[DFT-PBE] delta-TiN, (001) surface plane, slab thickness = 4.3 Å: electron work function = 2.6 eV; vs experiment: TiN (Fm-3m): work function = 3.75 eV
[HSE06@PBE] Ga3P2As (space group I-4m2), (100) surface, 3.9 Å film: CBM depth below vacuum = 3.2 eV
[DFT (r2SCAN)] BiSbSeTe₂ (space group #12), free-standing 2D crystal, 3-layer-thick film: CBM depth below vacuum = 4.5 eV
[SCAN] beta-Si₃N₄, (0001) surface plane, slab thickness = 7.3 Å: ionization energy = 6.0 eV
[DFT-PBEsol] fluorite-type CoSi₂ (space group #225), (110) surface plane, slab thickness = 7.5 Å: surface energy = 2.0 J m-2
[HSE06@PBE] MgSnO₂ (space group #11), (010) surface plane, slab thickness = 7.1 Å: calculated Eg = 2.7 eV
[DFT-PBEsol] Cu2InAlO4 (space group P-3m1), (10-10) surface, 8.0 Å film: mean nearest-neighbor separation = 1.879 angstrom, film thickness (nucleus to nucleus) = 7.651 angstrom, minimum distance between any two atoms = 1.826 angstrom
[DFT (LDA)] ordered Ge₀.₅Si₁.₅CN₄ (space group #6): directionally averaged hole effective mass (harmonic mean) = 1.039 m_0
[DFT-PBE] GaB₆As (space group #5), neutral vacant B site (site 3 of 12), 32-site supercell: DOS within ~0.4 eV of EF = 0.111 states/eV per atom
[DFT (r2SCAN)] B-Ta₂O₅ (space group #15), (001) surface plane, slab thickness = 8.1 Å: ionization energy = 8.7 eV
[HSE06@PBE] ordered In₀.₅Al₀.₅N (space group #122): calculated largest energy gap near the Fermi level = 2.631 eV, calculated highest occupied to lowest unoccupied eigenvalue gap = 2.631 eV; vs experiment: In0.5Al0.5N (alloy, wurtzite, P63mc): optical gap = 2.56 eV (film, sputtered on sapphire, degenerate n-type 10^20-10^21 cm-3, Burstein-Moss shifted)
[rev-vdW-DF2] CrPS₄ (space group #12), free-standing 2D crystal, 1-layer slab: calculated Eg = 0.7 eV; vs experiment: bulk CrPS4 (C2/m): optical gap = 1.4 eV (optical absorption edge)